Simulation summary

When CuSiO3 in Pmma (-1.5% uniaxial strain along [010]) is calculated with r²SCAN+D3(BJ) (remark: not the ground state), the V/N is 11.2 Å³/atom. Experiment gives unstrained CuSiO3 (R-3) a volume of 15.50 Å³/atom (diffraction).
We ran r²SCAN+SOC on Hf2Mo2CN2 in Imm2 and found that its electronic density of states near the Fermi level (within about 0.2 eV) is 0.440 states/eV per atom.
When RuB in P6<sub>3</sub>/mmc is calculated with PET-OMAD-S (machine-learned potential), the Debye temperature from elastic constants is 682.8 K.
We ran PET-OMat-S (machine-learned potential) on ordered Al<sub>0.5</sub>Ga<sub>0.5</sub>NbSb in P-4m2 and found that its bulk modulus B<sub>0</sub> is 115 GPa.
When HfSe2 in R-3m is calculated with r²SCAN+D3(BJ), the V/N is 25.7 Å³/atom.
When Ti<sub>2</sub>Si<sub>3</sub>C<sub>5</sub> in Imm2 is calculated with r2SCAN, the bulk modulus B<sub>0</sub> is 198 GPa.
We ran LAK on Ru5RhAl6 in P4/mmm and found that its electronic density of states near the Fermi level (within about 0.4 eV) is 0.617 states/eV per atom.
When kesterite-type Cu<sub>2</sub>ZnSnS<sub>4</sub> (biaxially strained by +1.2% in the (001) plane) is calculated with vdW-DF3-opt1, the strain energy E<sub>s</sub> is 1.377 meV atom⁻¹ and the direction-averaged in-plane stress σ<sub>ip</sub> (positive for tension) is 0.959 GPa.